Computed values

## monoclinic niobium ditelluride, +0.75% uniaxial strain along [010]
DFT (r2SCAN) results
lattice constant a: 15.00 Å
lattice constant b: 3.721 Å
lattice constant c: 9.606 Å
density: 6.963 g/cm³
mean distance to the nearest neighbour: 2.751 Å
shortest distance from Nb to its first shell of neighbours: 2.675 Å
observed: NbTe2 (C2/m): a = 19.321, b = 3.634, c = 9.308 Å (295 K, powder XRD, on the paper's own axes); unstrained NbTe2 (C2/m): density 7.6 g/cm³

## Ru9Al (space group P-6m2)
DFT (r2SCAN) results
lattice constant a: 2.724 Å
lattice constant c: 21.13 Å
density: 11.46 g/cm³
mean distance to the nearest neighbour: 2.630 Å
shortest distance from Al to its first shell of neighbours: 2.613 Å
longest distance from Al to its first shell of neighbours: 2.724 Å